First-principles data

Formula & Symmetry & Functional & V/N [A^3/atom] & lab value \\
\hline
FeRuIr & Imm2 & r2SCAN & 13.3 & - \\
LaRuIrP2 & I-4m2 & r2SCAN & 18.0 & - \\
ThNi$_{2}$Ge$_{2}$ & I4/mmm & r2SCAN & 16.8 & - \\
Cs3RbCd2Cl8 & P-3m1 & r²SCAN+rVV10 & 36.2 & - \\
Lu$_{7}$Te & Cmcm & r2SCAN & 28.1 & volume 28.38 Å³/atom (diffraction) \\
C$_{22}$H$_{22}$MnN$_{8}$O$_{6}$S$_{2}$ & P$\bar{1}$ & r²SCAN+rVV10 & 10.4 & - \\
Fr2NaRhF6 & Fm-3m & r2SCAN & 17.4 & - \\
MoCr$_{2}$Ge & P4$_{2}$/mmc & r2SCAN & 13.9 & - \\
Ba$_{7}$BiTe$_{5}$ & Cmcm & r²SCAN+rVV10 & 44.8 & - \\
Ac$_{2}$Ge$_{2}$O$_{7}$ & P1 & r2SCAN & 15.3 & - \\
SrCe$_{2}$N$_{3}$ & P6$_{3}$/mmc & r2SCAN & 17.0 & - \\
Cu$_{3}$SnP$_{7}$ & P2$_{1}$/m & r2SCAN & 17.6 & - \\
silicon (Si) & P2$_{1}$/m & r2SCAN & 20.7 & Si (Fd-3m): volume 20.02 Å³/atom (298 K, diffraction) \\
Ba$_{2}$AuGa$_{4}$Ge$_{3}$ & P$\bar{4}$m2 & r2SCAN & 22.9 & - \\
PdGeS$_{3}$ & Cmc2$_{1}$ & r²SCAN+rVV10 & 21.5 & - \\
Y2TiNi4Ge3 & P-4m2 & r2SCAN & 16.0 & - \\
Y$_{3}$NiSn$_{3}$Ge$_{2}$ & P$\bar{6}$2m & r2SCAN & 22.2 & - \\
PdPtZnGa & F-43m & r2SCAN & 14.3 & - \\
Ca2RhIr3Sb4 & P-4m2 & r2SCAN & 21.4 & - \\
Ti$_{6}$CuGa & P4/mmm & r2SCAN & 15.9 & - \\
Sr$_{2}$CeThP$_{4}$ & P2/m & r²SCAN+rVV10 & 27.0 & - \\
Mn$_{3}$Ni$_{2}$RhAs$_{3}$ & Amm2 & r2SCAN & 14.1 & - \\
Gd$_{4}$RhCd & F$\bar{4}$3m & r2SCAN & 26.9 & - \\
La$_{12}$Fe$_{6}$Ga & Im$\bar{3}$ & r2SCAN & 28.3 & - \\